Calculated properties

According to r²SCAN with independent particles and G0W0's gap, at long wavelengths, cubic F3Sc (using the r²SCAN-relaxed structure) has a refractive index of 1.36 and a birefringence of 0.000. Measurements on it find a refractive index of 1.401 (at 589 nm).
At the HSE06+D3 level, kyawthuite (BiSbO4) (C2/c) (remark: of the electrons alone, at long wavelengths) shows a refractive index of 2.17 and a birefringence of 0.0945.
According to HSEsol, aragonite CCaO3 (No. 62) (remark: of the electrons alone, at long wavelengths) has a refractive index of 1.65 and a birefringence of 0.148. In experiments on CCaO3 (Pnma), the refractive index is 1.63 (aragonite, at 589 nm, single value) and the size of the birefringence is 0.155 (aragonite, at 589 nm, biaxial, gamma minus alpha).
At the hybrid DFT (HSE06) level, bixbyite In2O3 (No. 206) (using the r²SCAN-relaxed structure) (remark: on the structure from r²SCAN, of the electrons alone, at long wavelengths) shows a refractive index of 2.01 and a birefringence of 0.000. In experiments on it, the refractive index is 2.093 (cubic, at 589 nm).
At the r²SCAN with independent particles and r²SCAN's gap, at 589 nm level, cubic BaF2 (using the r²SCAN-relaxed structure) shows a refractive index of 1.55 and a birefringence of 0.000. Experiment gives it a refractive index of 1.47 (nominal over transparency range).
At the RPBE level, SrGa2S4 (Fddd) (remark: of the electrons alone, at long wavelengths) shows a refractive index of 2.22 and a birefringence of 0.253.
At the B3LYP level, alpha-Al2O3 (No. 167) (remark: of the electrons alone, at long wavelengths) shows a refractive index of 1.73 and a birefringence of 0.00527. Experiment gives it a refractive index of 1.76 (sapphire, visible) and a size of the birefringence of 0.008 (corundum, single crystal, visible).
According to r²SCAN+rVV10, cubic TeZn (remark: of the electrons alone, at long wavelengths) has a refractive index of 2.79 and a birefringence of 0.000. Experimentally, it has a refractive index of 2.79 (at 1000 nm, 298 K).
According to DFT (r2SCAN), calcite-type CMgO3 (remark: of the electrons alone, at long wavelengths) has a refractive index of 1.63 and a birefringence of 0.177. Experiment gives it a refractive index of 1.65 (magnesite, orientation-averaged, visible, relative to air) and a size of the birefringence of 0.202 (magnesite, single crystal, at 589 nm).
According to r²SCANh, corundum-type Mg4Ta2O9 (P-3c1) (remark: of the electrons alone, at long wavelengths) has a refractive index of 1.87 and a birefringence of 0.0193.
At the DFT (r2SCAN) level, sanmartinite (O4WZn) (remark: of the electrons alone, at long wavelengths) shows a refractive index of 2.21 and a birefringence of 0.160. When it is measured, the refractive index is 2.2.
At the RPBE level, BaTm2ZnO5 (Pnma) (remark: of the electrons alone, at long wavelengths) shows a refractive index of 2.11 and a birefringence of 0.0188.
According to HSEsol, Na3AlF6 (P21/c) (remark: of the electrons alone, at long wavelengths) has a refractive index of 1.35 and a birefringence of 0.00162. When it is measured, the refractive index is 1.3389 (cryolite, monoclinic, at 589 nm) and the size of the birefringence is 0.001 (cryolite, single crystal, at 589 nm).
At the HSEsol level, scheelite CaO4W (remark: of the electrons alone, at long wavelengths) shows a refractive index of 1.87 and a birefringence of 0.0131. As measured, it has a refractive index of 1.918 (scheelite, at 589 nm) and a size of the birefringence of 0.016 (scheelite, single crystal, at 589 nm).
According to DFT-LDA, wurtzite GaN (P63mc) (remark: of the electrons alone, at long wavelengths) has a refractive index of 2.38 and a birefringence of 0.0362. When it is measured, the refractive index is 2.4 (wurtzite, at 555 nm, 300 K).
According to HSE06+D3, alpha-Bi2O5Se (remark: of the electrons alone, at long wavelengths) has a refractive index of 2.12 and a birefringence of 0.106.
According to DFT (PBEsol), scheelite-type BaMoO4 (I41/a) (remark: of the electrons alone, at long wavelengths) has a refractive index of 1.91 and a birefringence of 0.00482.
According to r²SCANh, scheelite-type CaMoO4 (No. 88) (remark: of the electrons alone, at long wavelengths) has a refractive index of 1.89 and a birefringence of 0.000656. Measurements on it find a refractive index of 1.974 (powellite, tetragonal, at 589 nm) and a size of the birefringence of 0.011 (powellite, at 589 nm).
According to DFT (r2SCAN), BaN6 (No. 11) (remark: of the electrons alone, at long wavelengths) has a refractive index of 1.71 and a birefringence of 0.311.
According to B3LYP, columbite-type CaNb2O6 (remark: of the electrons alone, at long wavelengths) has a refractive index of 2.02 and a birefringence of 0.119. In experiments on CaNb2O6 (Pbcn), the refractive index is 2.07 (along a, alpha index).
According to hybrid DFT (HSE06), orthorhombic I (No. 64) (remark: of the electrons alone, at long wavelengths) has a refractive index of 2.44 and a birefringence of 1.59. When I (Cmce) is measured, the refractive index is 3.34 (at 1800 nm).
According to revPBE, SmScO3 (Pnma) (remark: of the electrons alone, at long wavelengths) has a refractive index of 2.19 and a birefringence of 0.0634. When SmScO3 (Pnma) is measured, the refractive index is 2.07 (film, ellipsometry at 400 nm).
According to BLYP, scheelite SrWO4 (I41/a) (remark: of the electrons alone, at long wavelengths) has a refractive index of 1.83 and a birefringence of 0.00587. Measurements on SrWO4 (I41/a) find a refractive index of 1.8719 (at 589 nm, along c).
At the r²SCAN with independent particles and G0W0's gap, at 589 nm level, zinc blende AlAs (No. 216) (using the r²SCAN-relaxed structure) shows a refractive index of 2.98 and a birefringence of 0.000. As measured, AlAs (F-43m) has a refractive index of 3.3 (zincblende, at 500 nm).
At the BLYP level, MnNb2O6 (Pbcn) (remark: of the electrons alone, at long wavelengths) shows a refractive index of 2.59 and a birefringence of 0.152.
According to DFT (r2SCAN), euclase (AlBeHO5Si) (crystal structure from r2SCAN with D4 dispersion) (remark: of the electrons alone, at long wavelengths) has a refractive index of 1.66 and a birefringence of 0.0196. Experiment gives it a refractive index of 1.655 (euclase, single crystal, at 589 nm, single value) and a size of the birefringence of 0.02 (euclase, at 589 nm, natural mineral).
At the DFT-LDA level, c-BN (remark: of the electrons alone, at long wavelengths) shows a refractive index of 2.14 and a birefringence of 0.000. Measurements on BN (F-43m) find a refractive index of 2.117 (cubic (zincblende), at 589 nm, 300 K). Measurements on BN (hexagonal layered (hBN), P63/mmc) find a size of the birefringence of 0.9 (single crystal, at 250 nm, optically negative, imaging spectroscopic ellipsometry).
According to hybrid DFT (HSE06), Cr2O3 (R-3c) (on the r2SCAN+rVV10 structure) (remark: on the structure from r²SCAN+rVV10, of the electrons alone, at long wavelengths) has a refractive index of 2.30 and a birefringence of 0.0441. Experiment gives Cr2O3 (R-3c) a refractive index of 2.5 (at 589.3 nm, 293 K).
According to HSEsol, AlGdO3 perovskite (No. 62) (remark: of the electrons alone, at long wavelengths) has a refractive index of 1.99 and a birefringence of 0.0281.
According to HSE06+D3, CsCl-type CsI (remark: of the electrons alone, at long wavelengths) has a refractive index of 1.81 and a birefringence of 0.000. Measurements on it find a refractive index of 1.8 (298 K, Tl-activated).
According to RPBE, Dy3Ga5O12 garnet (remark: of the electrons alone, at long wavelengths) has a refractive index of 2.04 and a birefringence of 0.000.
According to BLYP, Sr3Ga3TaSi2O14 (P321) (remark: of the electrons alone, at long wavelengths) has a refractive index of 1.84 and a birefringence of 0.0685.